Simulation summary

[PBEsol] BaSnTi₂O₆ [P4mm, No. 99], fluorine at the oxygen position (site 4 of 4), 1-in-24 replacement: calculated maximum gap around the Fermi energy = 1.608 eV, calculated energy of the lowest unoccupied state relative to the highest occupied state = 0.000 eV
[HISS] wolframite-type NiMoO₄, iridium at the molybdenum position, 1-in-4 replacement (remark: not the ground state; doubtful: the cell isn't fully relaxed): calculated maximum gap around the Fermi energy = 2.700 eV, calculated energy of the lowest unoccupied state relative to the highest occupied state = 2.700 eV, total spin moment m_s of the cell = 5 μ_B, largest atomic spin magnetic moment = 1.756 μ_B [observed: undoped NiMoO4 (P2/c): band gap 1.7 eV (polycrystal, 295 K, optical reflectance edge)]